{"formula": "ordered Al0.75Ga0.25As", "sg": "P-43m", "case": "-1.5% biaxial strain in the (111) plane", "xc": "GGA-PBEsol", "lowest zone-centre optic mode frequency (negative when imaginary) [cm^-1]": 75.26}
{"formula": "Y3TaO7", "sg": "C2221", "case": "+2% uniaxial strain along [010]", "xc": "r²SCAN", "hole conductivity effective mass (directional harmonic mean) [mₑ]": 1.849}
{"formula": "InGa6YN8", "sg": "P-42m", "xc": "PET-MAD-S 1.6 (machine-learned potential)", "single-crystal elastic constant C44 [GPa]": 105.1}
{"formula": "GeSc4Te7", "sg": "P-3m1", "xc": "optB88-vdW", "single-crystal elastic constant C13 [GPa]": 25.78, "single-crystal elastic constant C33 [GPa]": 65.42, "single-crystal elastic constant C44 [GPa]": 22.85, "Poisson's ratio (Voigt–Reuss–Hill average)": 0.257, "polycrystalline longitudinal sound velocity [km s⁻¹]": 3.736, "polycrystalline transverse sound velocity [km s⁻¹]": 2.138}
{"formula": "HfNbO4", "sg": "Pmn2_1", "xc": "MACE-MPA-0 (machine-learned potential)", "bulk elastic modulus [GPa]": 87}
{"formula": "CaZn2Sb2", "sg": "P-3m1", "case": "+3% biaxial strain in the (0001) plane, other dimensions held", "experiment": "unstrained CaZn2Sb2 (P-3m1): band gap 0.26 eV (polycrystal, thermal gap from the Seebeck maximum)", "xc": "GGA-PBE", "calculated band gap [eV]": 0.0}
{"formula": "wurtzite beryllium oxide", "sg": "P6_3mc", "case": "-1.6% uniaxial strain along [0001]", "experiment": "unstrained BeO (alpha, P63mc): a = 2.698, c = 4.377 Å (298 K); unstrained BeO (wurtzite, P63mc): density 3.01 g/cm³ (X-ray density)", "xc": "GGA-PBEsol", "a [angstrom]": 2.703, "c-axis length [angstrom]": 4.308, "calculated density [g cm⁻³]": 3.047, "mean nearest-neighbour distance [angstrom]": 1.637, "min. O–1NN distance [angstrom]": 1.637, "longest O bond length in the first coordination shell [angstrom]": 1.644}
{"formula": "C3Si3N8", "sg": "R3", "xc": "PET-OMat-S+D3(BJ) (machine-learned potential)", "remark": "without LO-TO splitting", "ω_max(Γ) [cm^-1]": 1656}
{"formula": "ordered In0.25Ga0.75Se", "sg": "P3m1", "xc": "PBE+D3(BJ)", "single-crystal elastic constant C13 [GPa]": 11.93, "single-crystal elastic constant C33 [GPa]": 35.81, "single-crystal elastic constant C44 [GPa]": 10.21, "Poisson's ratio (Voigt–Reuss–Hill average)": 0.252}
{"formula": "TiPdNi2Si8", "sg": "Cmmm", "xc": "PET-OMat-S (machine-learned potential)", "atomic volume [Å³/atom]": 15}
{"formula": "ordered Ta0.5Nb0.5O2", "sg": "Cmmm", "case": "at 4 GPa", "xc": "TPSS", "density of states within about 0.2 eV of the Fermi energy [states/eV per atom]": 0.458}
{"formula": "Sr2PbZrO6", "sg": "Fm-3m", "case": "at 7.5 GPa", "xc": "GGA-PBEsol", "remark": "without LO-TO splitting", "ω_max(Γ) [cm^-1]": 858}
{"formula": "In4P2AsSb", "sg": "Pmm2", "xc": "SCAN", "remark": "doubtful: it includes the strain energy of another functional's geometry", "heat of formation [eV per atom]": -0.3}
{"formula": "HfSn3O8", "sg": "Pmmm", "case": "at 6 GPa", "xc": "GGA-PBEsol", "hole conductivity effective mass (directional harmonic mean) [mₑ]": 0.956}
{"formula": "SnSi3O8", "sg": "C2/m", "case": "-3% biaxial strain in the (010) plane, other dimensions held", "xc": "rigid-ion Morse (force field)", "E_strain [meV atom⁻¹]": 36.21, "avg. in-plane stress (+ = tension) [GPa]": -22.77}
{"formula": "Sr2MnReO6", "sg": "Fm-3m", "xc": "GGA-PBEsol", "remark": "doubtful", "density of states within about 0.2 eV of the Fermi energy [states/eV per atom]": 0.355, "spin polarization near E_F [%]": -13.13, "largest local magnetic moment (spin contribution) [μ_B]": 2.857}